DFT results

According to HSE06+D3, 6H-SiC in P63mc has a theoretical lowest direct bandgap of 4.13 eV, a theoretical density of 3.31 g/cm^3 and a formation energy ΔEcp relative to the most competing phases of -353 meV/atom. Experimentally, it has a density of 3.217 g/cm³ (6H, X-ray). Experimentally, SiC (cubic, F-43m) has a smallest direct gap of 6.0 eV (300 K).
At the r2SCAN level, a (101̄2)-oriented surface of Li₂PtSi₃ in P6₃/mmc shows a vacuum work function of 4.0 eV.
At the r2SCAN level, the (10-11) surface of W2OsN in P63/mmc shows a surface energy per unit area of 3.3 J/m².
According to RPA on RPBE's orbitals, for r²SCAN's lowest face, VMo in Pm3̄m has a γ_RPA of 3.05 J/m².
At the HSE06 level, Sr₆CrTi₅IrV₁₁O₄₈ in P1 shows a theoretical bandgap energy of 1.8 eV.
At the HSE06 level, NaCu₂Ta₄O₁₂ in Immm shows a theoretical lowest direct bandgap of 0.94 eV, a theoretical density of 8.08 g/cm^3 and a formation energy ΔEcp relative to the most competing phases of 52 meV/atom.
At the r2SCAN level, beryllium aluminium oxide in Fd3̄m shows a V/N of 8 A^3/atom. As measured, BeAl2O4 (Pnma) has a volume of 8.12 Å³/atom (298 K, diffraction).
According to r²SCAN+rVV10, MoCd₇As₁₆ in I222 has a magnetization M of 0.0 μB/atom.